Calculated properties

We ran r²SCAN on ZrOs2 (P63/mmc) (-2.4% biaxial strain in the (0001) plane) and found that its cell volume per atom is 16.3 A^3/atom. In the lab, unstrained ZrOs2 (P63/mmc) shows a volume of 16.57 Å³/atom (diffraction).